DFT results

When NaNiSe (P4/nmm) is calculated with r2SCAN, the largest atomic moment is 0.90 μB, the magnetisation is 0.22 T, the size of the spin polarisation at Fermi level is 100 % and the lead of parallel spins over the best other order is 6 meV per magnetic atom.
We ran r2SCAN+U on cubic sodium nickel trifluoride (NaNiF3) (Pm-3m) and found that its largest atomic moment is 1.72 μB, its magnetisation is 0.00 T and its lead of parallel spins over the best other order is -84 meV per magnetic atom. As measured, NaNiF3 (orthorhombic, Pnma) has an ordered moment of 2 μB (for Ni, 4.2 K). As measured, NaNiF3 (phase not stated) has a saturation moment per atom of 0.0118 μB (in a saturating field, 77 K, weak ferromagnetic moment of canted antiferromagnet).
When LaVMnB6 (Imm2) is calculated with r2SCAN, the largest atomic moment is 2.33 μB, the magnetisation is 0.35 T, the size of the spin polarisation at Fermi level is 5 % and the lead of parallel spins over the best other order is 35.2 meV per magnetic atom.
We ran r2SCAN on tetragonal CaFeN2 (calcium iron nitride) (I-42d) and found that its largest atomic moment is 2.40 μB, its magnetisation is 0.00 T, its size of the spin polarisation at Fermi level is 0.0 % and its lead of parallel spins over the best other order is -397 meV per magnetic atom.
When orthorhombic MgMnB4 (magnesium manganese boride) (Cmmm) is calculated with PBE, the largest atomic moment is 1.19 μB, the magnetisation is 0.00 T, the size of the spin polarisation at Fermi level is 0.0 % and the lead of parallel spins over the best other order is -35 meV per magnetic atom.
We ran r2SCAN on rhombohedral intermetallic Th2CoAl3 (R-3m) and found that its largest atomic moment is 1.53 μB, its magnetisation is 0.00 T, its size of the spin polarisation at Fermi level is 0.0 % and its lead of parallel spins over the best other order is -35 meV per magnetic atom.
When MgCu2-type Fe2Sc is calculated with r2SCAN, the largest atomic moment is 2.46 μB, the magnetisation is 0.89 T, the size of the spin polarisation at Fermi level is 30 % and the lead of parallel spins over the best other order is 100 meV per magnetic atom. As measured, Fe2Sc (P63/mmc) has a net moment of 0.773 μB/atom (at 4 K, from magnetisation isotherms, on a powder).
When tetragonal FeGa3As4 (iron gallium arsenide) (P-4m2) is calculated with r2SCAN+rVV10, the largest atomic moment is 3.32 μB, the magnetisation is 0.00 T and the lead of parallel spins over the best other order is -392 meV per magnetic atom.
We ran r2SCAN+rVV10 on orthorhombic TlFeSe2 (thallium iron selenide) (Fdd2) and found that its largest atomic moment is 3.40 μB, its magnetisation is 0.00 T and its lead of parallel spins over the best other order is -456 meV per magnetic atom. In experiments on TlFeSe2 (C2/m), the ordered moment is 2.1 μB (powder, for Fe, neutron diffraction).
When tetragonal intermetallic LiZr3Fe8 (P-4m2) is calculated with r2SCAN, the largest atomic moment is 2.51 μB, the magnetisation is 0.98 T, the size of the spin polarisation at Fermi level is 49 % and the lead of parallel spins over the best other order is 99 meV per magnetic atom.
When tetragonal Li2FeGaTe4 (lithium iron gallium telluride) (P-4m2) is calculated with r2SCAN+rVV10, the largest atomic moment is 3.45 μB, the magnetisation is 0.00 T and the lead of parallel spins over the best other order is -385 meV per magnetic atom.
We ran r2SCAN on Ni2MnO4 (Cmmm) and found that its largest atomic moment is 2.55 μB, its magnetisation is 0.50 T and its lead of parallel spins over the best other order is -114 meV per magnetic atom.
When orthorhombic Co2SrGe2O7 (Cmcm) is calculated with r2SCAN, the largest atomic moment is 2.42 μB, the magnetisation is 0.00 T and the lead of parallel spins over the best other order is -24 meV per magnetic atom.
We ran r2SCAN on tetragonal Sc2ZrAs (scandium zirconium arsenide) (I-4) (remark: the magnetic order is undecided) and found that its largest atomic moment is 0.24 μB, its magnetisation is 0.11 T, its size of the spin polarisation at Fermi level is 18 % and its lead of parallel spins over the best other order is 2 meV per magnetic atom.
When hexagonal manganese bismuthide (MnBi) (P63/mmc) is calculated with PBE, the largest atomic moment is 3.59 μB, the magnetisation is 0.88 T, the size of the spin polarisation at Fermi level is 1 % and the lead of parallel spins over the best other order is 82 meV per magnetic atom. In the lab, it shows an ordered moment of 3.5 μB (single crystal, for Mn, 300 K, single-crystal neutron diffraction) and a saturation magnetisation of 0.754 T (298 K).
When RuBr2F (Immm) is calculated with r2SCAN+rVV10 (remark: the magnetic order is undecided), the largest atomic moment is 0.60 μB, the magnetisation is 0.13 T, the size of the spin polarisation at Fermi level is 100 % and the lead of parallel spins over the best other order is 1 meV per magnetic atom.
When cubic Ba2BiRhO6 (barium bismuth rhodium oxide) (Fm-3m) is calculated with r2SCAN, the largest atomic moment is 0.93 μB, the magnetisation is 0.15 T, the size of the spin polarisation at Fermi level is 92 % and the lead of parallel spins over the best other order is 16 meV per magnetic atom.
We ran r2SCAN on rhombohedral TlCrSe2 (thallium chromium selenide) (R3m) (remark: the magnetic order is undecided) and found that its largest atomic moment is 2.98 μB, its magnetisation is 0.37 T, its size of the spin polarisation at Fermi level is 77 % and its lead of parallel spins over the best other order is 2 meV per magnetic atom.
When hexagonal Ra2Pt2I (radium platinum iodide) (P63/mmc) is calculated with r2SCAN+rVV10 (remark: the magnetic order is undecided), the largest atomic moment is 0.10 μB, the magnetisation is 0.01 T, the size of the spin polarisation at Fermi level is 28 % and the lead of parallel spins over the best other order is 1 meV per magnetic atom.
When monoclinic CsMnCrI6 (cesium manganese chromium iodide) (C2) is calculated with r2SCAN+U, the largest atomic moment is 4.54 μB, the magnetisation is 0.25 T and the lead of parallel spins over the best other order is 31 meV per magnetic atom.
We ran r2SCAN+rVV10 on monoclinic Y6C2I7 (C2/m) and found that its largest atomic moment is 0.06 μB, its magnetisation is 0.02 T and its size of the spin polarisation at Fermi level is 4 %.
When orthorhombic Sr2Fe2F10·H2O (Cmce) is calculated with r2SCAN+U, the largest atomic moment is 4.08 μB, the magnetisation is 0.00 T and the lead of parallel spins over the best other order is -21 meV per magnetic atom.
When LiNbO3-type gallium iron oxide is calculated with r2SCAN, the largest atomic moment is 3.79 μB, the magnetisation is 0.00 T and the lead of parallel spins over the best other order is -222 meV per magnetic atom. In the lab, FeGaO3 (Pna21) shows an ordered moment of 3.9 μB (for Fe, Fe1 site). In the lab, FeGaO3 (orthorhombic Pc2_1n, Pna21) shows a saturation moment per atom of 0.09 μB (ceramic, 5 K, vibrating sample magnetometry).
When cubic NiSeS (P213) is calculated with r2SCAN, the largest atomic moment is 1.27 μB, the magnetisation is 0.00 T and the lead of parallel spins over the best other order is -109 meV per magnetic atom.
When Mn2As (P4/nmm) is calculated with r2SCAN (remark: the magnetic order is undecided), the largest atomic moment is 3.99 μB, the magnetisation is 0.00 T, the size of the spin polarisation at Fermi level is 0.0 % and the lead of parallel spins over the best other order is -121 meV per magnetic atom. Measurements on it find an ordered moment of 3.5 μB (tetragonal, for Mn, 290 K, Mn II site).
When orthorhombic intermetallic ZrFeCo (Imma) is calculated with r2SCAN, the largest atomic moment is 2.56 μB, the magnetisation is 0.75 T, the size of the spin polarisation at Fermi level is 14 % and the lead of parallel spins over the best other order is 24 meV per magnetic atom.
When trigonal intermetallic LuY4In3 (P-31m) is calculated with r2SCAN (remark: the magnetic order is undecided), the largest atomic moment is 0.07 μB, the magnetisation is 0.04 T, the size of the spin polarisation at Fermi level is 29 % and the lead of parallel spins over the best other order is 2 meV per magnetic atom.
We ran r2SCAN+U on monoclinic LiMnBr4 (lithium manganese bromide) (P21/c) and found that its largest atomic moment is 4.06 μB, its magnetisation is 0.30 T and its lead of parallel spins over the best other order is 8 meV per magnetic atom.
We ran r2SCAN on rhombohedral gadolinium nickelate (GdNiO3) (R-3c) (remark: the magnetic order is undecided) and found that its largest atomic moment is 6.86 μB, its magnetisation is 1.76 T, its size of the spin polarisation at Fermi level is 100 % and its lead of parallel spins over the best other order is 2 meV per magnetic atom. Experimentally, GdNiO3 (Pnma) has a saturation moment per atom of 1.5 μB (powder, in a saturating field, 2 K, magnetization to 14 T).
When orthorhombic NiLi3NCl (Imm2) is calculated with r2SCAN, the largest atomic moment is 0.05 μB, the magnetisation is 0.01 T and the size of the spin polarisation at Fermi level is 2 %.
When L10 TiHg (P4/mmm) is calculated with PBEsol (remark: the magnetic order is undecided), the largest atomic moment is 0.43 μB, the magnetisation is 0.18 T, the size of the spin polarisation at Fermi level is 22 % and the lead of parallel spins over the best other order is 2 meV per magnetic atom.
When tetragonal Fe2MnSi (iron manganese silicide) (P4/mmm) is calculated with r2SCAN, the largest atomic moment is 2.70 μB, the magnetisation is 1.81 T, the size of the spin polarisation at Fermi level is 25 % and the lead of parallel spins over the best other order is 58 meV per magnetic atom. In the lab, Fe2MnSi (L21, Fm-3m) shows a saturation moment per atom of 0.44 μB (spontaneous magnetisation at 4.2 or 5 K).